{"compound": "BeMg3Te4", "space_group": "Cm", "system": "-1.5% uniaxial strain along [010], other dimensions held", "method": "DFT (PBEsol)", "remark": "without LO-TO splitting", "ω_max(Γ) [cm^-1]": 443}
{"compound": "AgAl5", "space_group": "P-3m1", "method": "DFT-LDA", "atomic volume [A^3/atom]": 16}
{"compound": "AgGaTe2O8", "space_group": "C2/m", "method": "HSE06 hybrid DFT", "remark": "doubtful: it relaxed to a cell whose proportions differ from the given one's by over 8%", "lowest Γ-point phonon frequency excluding acoustic modes (imaginary reported as negative) [cm^-1]": 35.32}
{"compound": "Cu2ZnSiO4", "space_group": "C2/m", "method": "DFT (PBEsol)", "lowest Γ-point phonon frequency excluding acoustic modes (imaginary reported as negative) [cm^-1]": 116.6, "mean high-frequency relative permittivity": 6.005, "directionally averaged long-wavelength refractive index": 2.451}
{"compound": "YAlO3", "space_group": "R-3", "method": "HSE06+BSE", "ground-state direct-exciton binding energy [eV]": 0.799, "E_opt (first bright exciton) [eV]": 5.706, "n(589 nm) with excitonic effects": 2.023, "experiment": "YAlO3 (orthorhombic, Pnma): refractive index 1.938 (single crystal, at 589 nm, birefringent)"}
{"compound": "VO", "space_group": "R-3m", "method": "LDA+SOC", "atomic volume [A^3/atom]": 8, "experiment": "VO (Fm-3m): volume 8.74 Å³/atom (diffraction)"}
{"compound": "Na2SICl3Br2", "space_group": "Fmm2", "method": "HSE06 hybrid DFT", "calculated lowest direct bandgap [eV]": 2.282}
{"compound": "Ca3GaN3", "space_group": "P4/mmm", "method": "PET-MAD-S 1.6 (machine-learned potential)", "remark": "without LO-TO splitting", "ω_max(Γ) [cm^-1]": 843}
{"compound": "Mg2AgPtSb2", "space_group": "P-4m2", "method": "HSE06 hybrid DFT", "remark": "doubtful: it includes the strain energy of another functional's geometry", "energy of mixing ΔE_mix (reference states: MgPtSb and MgAgSb, both in space group F-43m) [meV atom⁻¹]": -6.247}
{"compound": "Ba2HfMnO6", "space_group": "Fm-3m", "method": "r2SCAN meta-GGA", "remark": "not the ground state; without LO-TO splitting", "ω_max(Γ) [cm^-1]": 756}
{"compound": "Ge9C", "space_group": "R3m", "method": "GFN1-xTB (tight binding)", "atomic volume [A^3/atom]": 22}
{"compound": "RbInSbH", "space_group": "P3m1", "method": "HLE17", "remark": "doubtful", "hole conductivity effective mass (directional harmonic mean) [m0]": 0.175}
{"compound": "InAl5AsSb5", "space_group": "P3m1", "method": "HSE06 hybrid DFT", "atomic volume [A^3/atom]": 29}
{"compound": "Cd3Nb2O8", "space_group": "C2/m", "method": "HSE06+BSE", "ground-state direct-exciton binding energy [eV]": 0.552, "n(589 nm) with excitonic effects": 2.105}
{"compound": "wurtzite BeO", "space_group": "P63mc", "method": "PET-OMAD-S (machine-learned potential)", "atomic volume [A^3/atom]": 7, "experiment": "volume 6.90 Å³/atom (diffraction)"}
{"compound": "Zr3Ti3Ge2P", "space_group": "P-62m", "method": "r2SCAN meta-GGA", "remark": "doubtful", "ρph(300 K) in the ab plane [μΩ cm]": 112.6, "phonon resistivity ρph parallel to c at room temperature [μΩ cm]": 18.44, "λe-ph": 0.106, "mean free path of electrons at room temperature [nm]": 13.21}